Calculated properties

## GeSi$_{3}$ in Fmm2, [001] axis strained by -1.5%, remaining dimensions unchanged
SevenNet-l3i5 (machine-learned potential) results
remark: without LO-TO splitting
highest Γ-point phonon frequency: 437 cm-1
experiment: Si0.75Ge0.25 (diamond-type random alloy, Fd-3m): highest zone-centre phonon 502 cm⁻¹ (film, 300 K, Raman scattering)

## SnSbBr in P3m1, in the unit cell of SnAsBr
PBE+D3(BJ) results
near-Fermi-level density of states (DOS, window half-width ≈ 0.2 eV): 0.525 states/eV per atom
average Fermi velocity: 5.880 10⁵ m/s

## HfTiZr2O8 in Immm, on the lattice of HfTiGe2O8
GGA-PBE results
remark: without LO-TO splitting
highest Γ-point phonon frequency: 922 cm-1

## HfZrS4, sheet, +2.4% uniaxial strain along a shortest lattice vector
GGA-PBEsol results
remark: without LO-TO splitting
highest Γ-point phonon frequency: 327 cm-1

## TiCrO$_{4}$ in Pmn2$_{1}$
HSE results
magnetic moment per atom: 0.33 Bohr magnetons per atom

## In$_{3}$AlGa$_{2}$N$_{6}$ in P31m, uniaxial strain ∥ [0001]: +1.5%
PBE0@PBE results
theoretical electronic band gap: 2.15 eV

## Zn$_{4}$Se$_{3}$Te in Cm, [010] axis strained by +3%, remaining dimensions unchanged
LDA results
theoretical electronic band gap: 0.82 eV

## AgHF2 in R-3m
PET-MAD-S 1.6 (machine-learned potential) results
Voigt–Reuss–Hill shear modulus: 3.24 GPa
Young's modulus (Voigt–Reuss–Hill average): 9.48 GPa
stiffness matrix element C11: 47.18 GPa
stiffness matrix element C12: 39.37 GPa
stiffness matrix element C13: 52.81 GPa
stiffness matrix element C33: 88.55 GPa